First-principles data

We ran r2SCAN+rVV10 on triclinic CoSn15Te16 (P1, #1) and found that its atomic volume is 31 Å3/atom.
We ran DFT (LDA) on TiVC2 (R-3m) and found that its atomic volume is 9 Å3/atom.
We ran r2SCAN+rVV10 on rhombohedral PtBrCl (R-3m, #166) and found that its atomic volume is 25 Å3/atom.
We ran r2SCAN+rVV10 on orthorhombic CaGa2S4 (Cccm, #66) and found that its atomic volume is 22 Å3/atom. Experimentally, CaGa2S4 (P21/c) has a volume of 22.55 Å³/atom (270 K, diffraction).
When hexagonal Zr10Sn3Sb3 (P-62m, #189) is calculated with r2SCAN+rVV10, the atomic volume is 22 Å3/atom.
We ran DFT (r2SCAN) on perovskite NdGaO3 and found that its atomic volume is 12 Å3/atom. Experimentally, it has a volume of 11.44 Å³/atom (diffraction).
When orthorhombic LiZnCl3 (Cmc21, #36) is calculated with HSE06+D3, the atomic volume is 21 Å3/atom.
We ran r2SCAN+rVV10 on cubic YB6 (Pm-3m, #221) and found that its atomic volume is 10 Å3/atom.
We ran DFT (r2SCAN) on orthorhombic La2Au3Ge (Fmmm, #69) and found that its atomic volume is 24 Å3/atom.
We ran DFT (r2SCAN) on orthorhombic ErPdSi (Pmmn, #59) and found that its atomic volume is 18 Å3/atom.
When La4YIrSb2 (Pnma) is calculated with DFT (r2SCAN), the atomic volume is 31 Å3/atom.
When orthorhombic Tl2Ca3O6 (Pbam, #55) is calculated with DFT (r2SCAN), the atomic volume is 14 Å3/atom. In the lab, it shows a volume of 14.08 Å³/atom (diffraction).